{"formula": "spinel germanium nitride", "case": "-2.4% biaxial strain in the (110) plane", "xc": "r²SCAN50", "strong optical absorption onset E_onset at 10 μm⁻¹ [eV]": 7.826, "R(589 nm) [%]": 12.97, "optical constant n at 589 nm": 2.125, "imaginary part of the refractive index at 589 nm": 0.000, "optical constant n at 193 nm": 2.412, "imaginary part of the refractive index at 193 nm": 0.003, "observed": "unstrained Ge3N4 (Fd-3m): refractive index = 2.4 (Brillouin scattering combined with laser ultrasonics)"}
{"formula": "zinc indium antimonide Zn₂InSb₂", "sg": "I4/mmm, tetragonal", "xc": "r²SCAN+SOC", "electronic density of states near the Fermi level (within about 0.2 eV) [states/eV per atom]": 0.310}
{"formula": "MoSSe", "case": "freestanding sheet", "xc": "HSE06@PBE", "remark": "doubtful", "ionization potential [eV]": 6.1}
{"formula": "zirconium tantalum nitride Zr₄TaN₄", "sg": "I4/m, tetragonal", "xc": "BEEF-vdW", "electronic density of states near the Fermi level (within about 0.2 eV) [states/eV per atom]": 0.323}
{"formula": "cesium titanium selenide CsTiSe₂", "sg": "C2/c, monoclinic", "xc": "DFT-HSE06", "average volume per atom [Å³/atom]": 36}
{"formula": "InAl3P4", "sg": "Amm2", "case": "on the lattice of GaAl3P4", "xc": "MVS", "reciprocal of the direction-averaged inverse hole effective mass [m_e]": 0.372}
{"formula": "titanium tungsten cobalt silicide TiWCo₂Si₄", "sg": "P2/m, monoclinic", "xc": "PET-OMat-S (machine-learned potential)", "heat of formation [eV atom⁻¹]": -0.3}
{"formula": "C3H6Te", "sg": "P21/c", "xc": "DD-r²SCANH", "theoretical lowest direct band-gap energy E_dir [eV]": 2.548}
{"formula": "B₃AlNP₃", "sg": "Amm2, orthorhombic", "xc": "DFT-r2SCAN", "average volume per atom [Å³/atom]": 12}
{"formula": "Fr₃HBr₂", "sg": "P3̄m1, trigonal", "case": "on the lattice of Fr3HCl2", "xc": "HSEsol", "theoretical E_gap [eV]": 3.6}
{"formula": "CsGaCdCl6", "sg": "P312", "xc": "DFT-PBEsol", "heat of formation [eV atom⁻¹]": -1.4}
{"formula": "FeN", "sg": "I4/mmm", "xc": "BEEF-vdW", "transverse acoustic velocity vT in polycrystalline form [km/s]": 3.476, "Debye temperature derived from elastic moduli [K]": 563.8}
{"formula": "magnesium silver fluoride MgAg₂F₈", "sg": "I422, tetragonal", "xc": "DFT-HSE06", "average volume per atom [Å³/atom]": 13}
{"formula": "HfTiAsSb", "sg": "P6₃mc, hexagonal", "xc": "DFT-HSE06", "second-order elastic constant C33 [GPa]": 173.8, "second-order elastic constant C44 [GPa]": 96.68, "Poisson's ratio from the Hill-averaged bulk and shear moduli": 0.254, "longitudinal sound velocity vl (polycrystalline) [km/s]": 4.548, "transverse acoustic velocity vT in polycrystalline form [km/s]": 2.612, "Debye temperature derived from elastic moduli [K]": 313.0}
{"formula": "tin (Sn)", "sg": "R3̄m, rhombohedral", "xc": "DFT-r2SCAN", "electronic density of states near the Fermi level (within about 0.2 eV) [states/eV per atom]": 0.524, "mean Fermi velocity ⟨vF⟩ [10⁵ m/s]": 13.30, "second-order elastic constant C11 [GPa]": 47.29, "second-order elastic constant C12 [GPa]": 55.51, "second-order elastic constant C13 [GPa]": 45.28, "second-order elastic constant C33 [GPa]": 74.58}
{"formula": "lanthanum zinc platinum oxide La₂ZnPtO₆", "sg": "C2/m, monoclinic", "xc": "DFT-PBEsol", "density [g cm⁻³]": 8.504, "mean nearest-neighbor separation [Å]": 2.088, "cell parameter a [Å]": 9.737, "lattice constant b [Å]": 5.507, "cell parameter along the c axis [Å]": 5.674, "β angle of the conventional unit cell [deg]": 125.5}